Computed values

Calculations on chlorine at the sulfur position (ClS) (site 3 of 3) in monoclinic ordered MgPbS1.5Se0.5 (Pm) (substitution level 1/12) with HSE06 hybrid DFT yield a computed widest band gap in the vicinity of the Fermi level of 1.104 eV and a computed highest occupied to lowest unoccupied eigenvalue gap of 0.000 eV. Calculations on hexagonal Ni2Mo3O8 (P63mc) with r2SCAN meta-GGA (remark: doubtful: a label or description may not fit the structure that was computed) yield a lattice parameter a of 5.755 Å and a unit cell dimension c of 10.12 Å. Experiment gives Ni2Mo3O8 (P63mc) a = 5.747, c = 9.863 Å (15 K, neutron powder diffraction). With r2SCAN meta-GGA, we obtain for trigonal Pt4CuAg3Bi8 (P-3m1) a DOS near EF (about ±0.4 eV) of 0.366 states/eV per atom and a formation energy referenced to the P-3m1 phases of PtAgBi2 and PtCuBi2 of 11.18 meV atom⁻¹. With HSE06 hybrid DFT, we obtain for W substituting for Al (4-fold site) in theta-Al2O3 (C2/m) (1 in 12) a computed widest band gap in the vicinity of the Fermi level of 2.480 eV, a computed highest occupied to lowest unoccupied eigenvalue gap of 2.341 eV and a net magnetic moment of the simulation cell (spin only) of 3 μ_B. When undoped Al2O3 (θ, C2/m) is measured, the band gap is 7.4 eV. Calculations on Nb4CoPtAl6 (P-3m1) with DFT (PBEsol) yield a mean atomic volume of 14.9 Å³/atom. With r2SCAN+D3(BJ)-ATM, we obtain for a neutral gold vacancy defect (VAu) (next to 3 Ag and 9 Au) in triclinic Au5Ag2 (P-1) (28 atoms/cell) a DOS near EF (about ±0.4 eV) of 0.259 states/eV per atom. With r2SCAN meta-GGA, we obtain for Ca3SbBr3 (Pm-3m) a lattice parameter a of 6.101 Å. Calculations on rhombohedral LiSnBr3(11-20) (R3c) (3.6 Å thick film) with HISS yield an electron affinity (EA) of 2.73 eV. With r2SCAN meta-GGA, we obtain for Al substituting for Mg in MgZn2S2Se (Imm2) (1 in 9) a lattice parameter a of 3.938 Å, a unit-cell parameter b of 3.942 Å, a unit cell dimension c of 16.76 Å, a ⟨d⟩ from the doped site to its 4 NNs of 2.367 Å and a relative change in mean atomic volume of 0.271 %. Calculations on monoclinic Bi3TeSe3(0 1 0) (P21/m) (8.1 Å thick film) with DFT (PBEsol) yield an electron affinity (EA) of 4.39 eV. With r2SCAN+SOC, we obtain for Cu substituting for Au in Nb3Au (P4/mmm) (1 in 8) (remark: doubtful: it includes the strain energy of another functional's geometry) an energy of substitution of 0.78 eV. With r2SCAN+rVV10, we obtain for rhombohedral La6Al7(10-11) (R-3m) (9.9 Å thick film) a DOS near EF (about ±0.2 eV) of 0.868 states/eV per atom.